DFT results

With GGA-PBEsol, we obtain for orthorhombic VNbO₄ (Cmmm) (+2% biaxial strain parallel to (001)) a cell volume per atom of 11.0 Å3/atom.

With r²SCAN, we obtain for tetragonal MnFePt₆ (P4/mmm) a mean density of states in a window of roughly ±0.2 eV centred on E_F of 0.624 states/eV per atom, a spin polarization near the Fermi level of 3.77 % and a highest spin magnetic moment among all atomic sites of 4.099 Bohr magnetons.

With PET-OMat-S (machine-learned potential), we obtain for ScGaO3 (C2/m) (-2.4% biaxial strain in the (010) plane) a cell volume per atom of 11.8 Å3/atom.

Calculations on MoWSSe3 (P3m1) (+3% uniaxial strain along [0001], other dimensions held) with rev-vdW-DF2 yield an average nearest-neighbor distance ⟨d_NN⟩ of 2.503 angstrom, a min. Se–1NN distance of 2.541 angstrom and a distance from selenium to the furthest atom in its first coordination sphere of 2.543 angstrom.

With SevenNet-0 (machine-learned potential), we obtain for monoclinic C₇Si₅ (Cm) a bulk modulus of 175 GPa.

With SevenNet-l3i5 (machine-learned potential), we obtain for rhombohedral LiScF₄ (R3̄m) (remark: without LO-TO splitting) a maximum zone-center phonon frequency (no LO-TO splitting) of 492 cm-1.

Calculations on trigonal ScTlMo₂O₈ (P3̄m1) ([0001] axis strained by +2.4%, remaining dimensions unchanged) with GGA-PBEsol yield an average nearest-neighbor distance ⟨d_NN⟩ of 1.891 angstrom, a min. Mo–1NN distance of 1.726 angstrom and a distance from molybdenum to the furthest atom in its first coordination sphere of 1.783 angstrom.

With GGA-PBEsol, we obtain for tetragonal Sr₂Pb₂ZrSnTi₂O₁₂ (I4mm) (-1% biaxial strain parallel to (110)) a perpendicular strain ε_⊥ along the (110) normal of 0.722 %.

Calculations on trigonal TaWS₂Se₂ (P3m1) (-1.6% biaxial strain parallel to (0001)) with vdW-DF-cx yield a mean density of states in a window of roughly ±0.2 eV centred on E_F of 0.435 states/eV per atom.

With GGA-PBEsol, we obtain for monoclinic Gd₂O₃ (C2/m) a minimum pair distance r_min around Gd sites of 2.215 angstrom.

Calculations on orthorhombic NaLaZr₂O₆ (Imm2) with GGA-PBE yield a calculated energy band gap of 3.78 eV.

With HSEsol, we obtain for orthorhombic MgMnTe₂ (Pmn2₁) (remark: not the ground state) a highest spin magnetic moment among all atomic sites of 4.508 Bohr magnetons.

Calculations on alpha-GeS with rev-vdW-DF2 yield a cell volume per atom of 20.9 Å3/atom. Experimentally, it has a volume of 20.48 Å³/atom (diffraction).

Calculations on Al8P3As5 (Cm) (Cm order with 54% unlike pairs) with GGA-PBE yield a calculated lowest direct band-gap energy E_dir of 1.538 eV.

Calculations on hexagonal TiO (P6₃/mmc) with r²SCAN (remark: doubtful: it includes the strain energy of another functional's geometry) yield a ΔH_f of -2.70 eV per atom. Experimentally, TiO (phase not stated) has a formation enthalpy of -519.7 kJ/mol (298 K).

Calculations on monoclinic PbSi₃C₂Ge₂ (Pm) (under an applied pressure of 20 GPa) with r²SCAN (remark: doubtful) yield a unit-cell edge length c of 7.857 angstrom.